Calculated properties

* GdFeO3 (gadolinium orthoferrite) (Pnma): BLYP elastic stiffness constant C33 250 GPa, elastic stiffness constant C44 70.7 GPa, elastic stiffness constant C66 94.0 GPa
* MnP-type chromium arsenide: DFT-LDA elastic stiffness constant C33 305 GPa, elastic stiffness constant C44 82.0 GPa, elastic stiffness constant C66 166 GPa
* brucite magnesium dihydroxide (P-3m1): vdW-DF3-opt2 elastic stiffness constant C33 69.3 GPa, elastic stiffness constant C44 28.1 GPa, elastic stiffness constant C66 58.5 GPa [measured: C33 46.3 GPa (brucite, trigonal, single crystal, 300 K, Brillouin scattering), C44 21.7 GPa (brucite, trigonal, single crystal, 300 K, Brillouin scattering)]
* EuO (Fm-3m): vdW-DF2 elastic stiffness constant C33 176 GPa, elastic stiffness constant C44 51.7 GPa, elastic stiffness constant C66 51.7 GPa [measured: C44 54.2 GPa (78 K)]
* wolframite-type magnesium tungsten oxide (P2/c): LAK elastic stiffness constant C33 303 GPa, elastic stiffness constant C44 73.7 GPa, elastic stiffness constant C66 38.1 GPa
* chalcopyrite copper aluminum sulfide: MS2 elastic stiffness constant C33 124 GPa, elastic stiffness constant C44 49.8 GPa, elastic stiffness constant C66 49.6 GPa
* MnP-type nickel monosilicide (Pnma): r2SCAN meta-GGA elastic stiffness constant C33 250 GPa, elastic stiffness constant C44 120 GPa, elastic stiffness constant C66 141 GPa
* tephroite (manganese(II) orthosilicate): SCAN elastic stiffness constant C33 258 GPa, elastic stiffness constant C44 48.7 GPa, elastic stiffness constant C66 39.9 GPa